Simulation summary

DFT-HSE06 predicts that RbC2O2 (space group C2/m) has a theoretical energy gap of 4.24 eV. optB86b-vdW predicts that LaNiSi2 (space group R-3m) (on the lattice of SrNiSi2) has a theoretical energy gap of 0.00 eV. GW (G0W0 from PBEsol) gives ordered Sn₀.₂₅Ge₀.₇₅Se (space group #6) a theoretical energy gap of 1.06 eV. HISS predicts that BiInCu (space group #186) has a theoretical energy gap of 0.00 eV. DFT-HSE06 predicts that SnLa₂CaO (space group #123) has a theoretical energy gap of 0.00 eV. GLLB-SC gives YTaO4 (space group I41/amd) a theoretical energy gap of 7.70 eV. Experimentally, YTaO4 (phase not stated) has an optical gap of 5.1 eV (absorbance spectrum). DFT-r2SCAN predicts that Al₂GaN₃ (space group #44) (at 6 GPa) has a theoretical energy gap of 3.89 eV. Experimentally, Al2GaN3 (alloy, P63mc) has a band gap of 4.87 eV (film, optical transmittance and reflectance). WC gives Ga₂Sr₃O₆ (space group #139) a theoretical energy gap of 1.16 eV. SCAN gives Mg₅Ti₃ (space group #47) a theoretical energy gap of 0.00 eV. ωB97X gives KTaO3 (space group Pm-3m) (+1.5% uniaxial strain along [110]) a theoretical energy gap of 8.45 eV. When unstrained KTaO3 (perovskite, Pm-3m) is measured, the band gap is 3.6 eV. r2SCAN+rVV10 gives Ta₃HfC₂As₂ (space group #156) a theoretical energy gap of 0.00 eV. DFT-HSE06 gives ordered ZnSe₀.₇₅Te₀.₂₅ (space group #25) a theoretical energy gap of 2.20 eV.